{"formula": "3C-silicon carbide", "case": "at 2 GPa", "measured": "SiC (3C, F-43m) at ambient pressure: electronic permittivity = 6.52 (300 K); SiC (hexagonal (synthetic moissanite), P63mc) at ambient pressure: size of the birefringence = 0.043 (single crystal, at 589 nm); SiC (zincblende, F-43m) at ambient pressure: refractive index = 2.6", "xc": "PBE", "mean electronic dielectric constant ε_∞": 6.977, "long-wavelength refractive index n_∞ averaged over polarisation directions": 2.642, "birefringence (n_e − n_o)": 0.000}
{"formula": "Pd₄Fe", "sg": "No. 166", "xc": "MACE-MPA-0 (machine-learned potential)", "volume per atom [Å³ per atom]": 14.9}
{"formula": "Ru₃Mo₂", "sg": "No. 164", "xc": "r2SCAN", "mean density of states in a window of roughly ±0.2 eV centred on E_F [states/eV per atom]": 0.944}
{"formula": "fcc magnesium", "measured": "Mg (P63/mmc): shear modulus = 17.2 GPa (293 K, isotropic aggregate); Mg (hcp, P63/mmc): Young's modulus = 45 GPa (298 K)", "xc": "LDA", "mean density of states in a window of roughly ±0.2 eV centred on E_F [states/eV per atom]": 0.476, "average v_F [10⁵ m/s]": 11.04, "G_VRH [GPa]": 15.64, "E_VRH [GPa]": 41.44, "C11 [GPa]": 49.31, "C12 [GPa]": 34.58}
{"formula": "SnHgS2", "sg": "P-6m2", "xc": "r2SCAN", "remark": "doubtful: it includes the strain energy of another functional's geometry", "E_f [eV per atom]": -0.12}
{"formula": "ordered Ga₀.₅Al₀.₅P", "sg": "No. 115", "case": "-1.5% uniaxial strain along [100]", "xc": "GFN1-xTB (tight binding)", "volume per atom [Å³ per atom]": 21.8}
{"formula": "SnPbO2", "sg": "Cm", "xc": "r2SCAN", "hole effective mass (harmonic mean over directions) [m0]": 1.480}
{"formula": "Mn3Ir", "sg": "P63/mmc", "case": "+0.8% biaxial strain in the (10-10) plane", "xc": "PBE", "volume per atom [Å³ per atom]": 11.8}
{"formula": "MgKSb", "sg": "No. 129", "case": "-2% biaxial strain in the (001) plane", "xc": "PET-OMat-S (machine-learned potential)", "remark": "without LO-TO splitting", "top zone-centre optical mode [cm⁻¹]": 265}
{"formula": "In₄Te₂SeS", "sg": "No. 156", "xc": "HSE06", "remark": "doubtful: the step to a band edge, which was taken from another method's bands, may not hold here", "calculated bandgap energy [eV]": 0.54}
{"formula": "zinc-blende Si₀.₅Ge₀.₅", "sg": "No. 216", "case": "at 2 GPa", "measured": "Si0.5Ge0.5 (alloy, amorphous): optical gap = 1.43 eV (film, hydrogenated a-Si,Ge:H, about 50 at.% Ge, magnetron sputtered, Tauc plot)", "xc": "GW (G0W0 from PBEsol)", "calculated bandgap energy [eV]": 0.96}
{"formula": "BiNa₆SbO₈", "sg": "No. 3", "xc": "PBE0@PBE", "calculated E_g^dir [eV]": 3.631}
{"formula": "ordered In₀.₇₅Ga₀.₂₅P", "sg": "No. 156", "case": "+2% uniaxial strain along [1-100]", "xc": "PBEsol", "volume per atom [Å³ per atom]": 24.2}
{"formula": "zinc-blende magnesium oxide", "measured": "MgO (Fm-3m): band gap = 7.7 eV (direct, optical)", "xc": "PBEsol", "calculated bandgap energy [eV]": 3.51}
{"formula": "yttrium tantalate", "sg": "No. 115", "case": "at 6 GPa", "measured": "YTaO4 (C2/c) at ambient pressure: band gap = 5.0 eV (transmittance)", "xc": "GW (G0W0 from PBE)", "calculated E_g^dir [eV]": 4.082}
{"formula": "GaInO₃", "sg": "No. 140", "case": "at 9 GPa", "measured": "GaInO3 (β-Ga2O3 type, C2/m) at ambient pressure: band gap = 3.3 eV (approximate)", "xc": "PBE0@PBE", "remark": "doubtful: the pseudopotential, basis or grid may have caused an error", "calculated E_g^dir [eV]": 2.511}
{"formula": "Sn₄NiCo", "sg": "No. 129", "xc": "r2SCAN", "calculated bandgap energy [eV]": 0.00}
{"formula": "indium phosphide", "sg": "No. 123", "xc": "SCAN", "remark": "doubtful", "mean density of states in a window of roughly ±0.2 eV centred on E_F [states/eV per atom]": 0.476, "average v_F [10⁵ m/s]": 10.80}
{"formula": "tungsten(VI) oxide", "sg": "No. 221", "case": "+3% biaxial strain in the (001) plane, other dimensions held", "xc": "PBEsol", "mean nearest-neighbour distance [Å]": 1.933, "shortest center-to-vertex distance in the O coordination polyhedron [Å]": 1.904, "maximum first-shell O–neighbour separation r_max [Å]": 1.961}
{"formula": "L12 FeNi3", "sg": "Pm-3m", "measured": "volume = 11.14 Å³/atom (diffraction)", "xc": "optB88-vdW", "volume per atom [Å³ per atom]": 11.0}
{"formula": "Mo₃TaCN", "sg": "No. 8", "xc": "SCAN", "mean density of states in a window of roughly ±0.2 eV centred on E_F [states/eV per atom]": 0.522}
{"formula": "Hf₃SrBa₂O₉", "sg": "No. 65", "xc": "r2SCAN", "calculated E_g^dir [eV]": 4.423}
{"formula": "AuCu2", "sg": "I4/mmm", "xc": "PBE", "remark": "doubtful: it includes the strain energy of another functional's geometry", "E_f [eV per atom]": 0.01}
{"formula": "cubic SrTiO3", "sg": "Pm-3m", "case": "-1.5% uniaxial strain along [111]", "measured": "unstrained SrTiO3 (cubic perovskite, Pm-3m): smallest direct gap = 3.75 eV (Γ-Γ)", "xc": "r2SCAN", "calculated E_g^dir [eV]": 2.496}